Computed values

At the SevenNet-l3i5 (machine-learned potential) level, Y4O3S3 (P2/m) shows a lowest optical phonon frequency at Γ (imaginary shown as negative) of -144.2 cm⁻¹.
At the GW (G0W0@PBE) level, h-boron nitride (P63/mmc) (ε_biax = -0.75% in the (0001) plane) shows a computed band gap of 5.01 eV. In experiments on unstrained BN (hexagonal, P63/mmc), the band gap is 5.95 eV.
According to PBEsol, SiGe (P63/mmc) (remark: doubtful: it includes the strain energy of another functional's geometry) has an energy relative to the P21 phase of 264.5 meV per atom.
At the MACE-MPA-0 (machine-learned potential) level, GaScO3 (R32) shows a ΔEf of -2.79 eV per atom.
According to r2SCAN, ordered Ga0.5Al1.5Se3 (Cm) has a cell volume per atom of 22.2 A^3/atom.
According to PBEsol, ordered LuSc0.5In0.5N2 (I-4m2) has a ΔEf of -1.42 eV per atom.
According to PET-OMat-S (machine-learned potential), B20 manganese monosilicide (P213) has a bulk modulus of 155 GPa. Experimentally, it has a bulk modulus of 164 GPa.
At the MACE-MPA-0 (machine-learned potential) level, NaAgO (R3m) shows a cell volume per atom of 16.1 A^3/atom. Experiment gives NaAgO (I-4m2) a volume of 17.37 Å³/atom (diffraction).
At the r2SCAN level, MoB2 (molybdenum diboride) (P63/mmc) shows a near-Fermi-level density of states (DOS, window half-width ≈ 0.4 eV) of 0.272 states/eV per atom.
At the r2SCAN level, hexagonal silver oxide (ε_biax = +4.5% in the (0001) plane) (remark: without LO-TO splitting) shows a highest phonon wavenumber at q = 0 (without LO–TO splitting) of 304 cm⁻¹. Experiment gives unstrained Ag2O (Pn-3m) a highest zone-centre phonon of 540 cm⁻¹ (powder, 300 K, far-infrared absorption).
At the PBE level, TaW (Cmmm) (ε_biax = -1.2% in the (100) plane) (remark: without LO-TO splitting) shows a highest phonon wavenumber at q = 0 (without LO–TO splitting) of 196 cm⁻¹.
According to LDA, Hf4Nb (P-3m1) has a ΔEf of 0.10 eV per atom.
According to r2SCAN, CeHf3Si4 (Pm) (+0.5% uniaxial strain along [100]) has a strain-induced change in total energy of 0.294 meV per atom and an axial stress under uniaxial loading (tensile positive) of 1.080 GPa.
At the HSE06 level, Rb2NiF6 (rubidium hexafluoronickelate(IV)) (Fm-3m) (ε_biax = +3% in the (001) plane) shows a computed minimum direct band gap of 4.359 eV.
At the PBE level, cubic lead hafnate (Pm-3m) (remark: doubtful) shows a lowest optical phonon frequency at Γ (imaginary shown as negative) of -106.9 cm⁻¹.
According to PBE, a sheet of VSTe has a net spin moment of 0.38 μB per atom.